Computed values

BPt₃ (space group Cmcm), no spin by r2SCAN+rVV10 -> cell volume per atom 13.5 Å³ per atom
B₆TaV₂ (space group P6/mmm) by r2SCAN -> cell volume per atom 8.3 Å³ per atom
Ag₈Ge₅Pt₂₃ (space group C2) by r2SCAN+rVV10 -> cell volume per atom 15.5 Å³ per atom
In₅Ir₂Zr₄ (space group P2/m) by r2SCAN -> cell volume per atom 21.3 Å³ per atom
P₂RhRu₂ (space group P3̄m1) by r2SCAN -> cell volume per atom 13.8 Å³ per atom
La2Ir3Ge (space group R-3m) by r2SCAN -> cell volume per atom 19.1 Å³ per atom
B1 lanthanum monoselenide by r2SCAN+rVV10 -> cell volume per atom 28.1 Å³ per atom [expt.: volume 27.60 Å³/atom (diffraction)]
B2 RuTi (space group Pm3̄m) by r2SCAN+rVV10 -> cell volume per atom 14.3 Å³ per atom [expt.: volume 14.47 Å³/atom (diffraction)]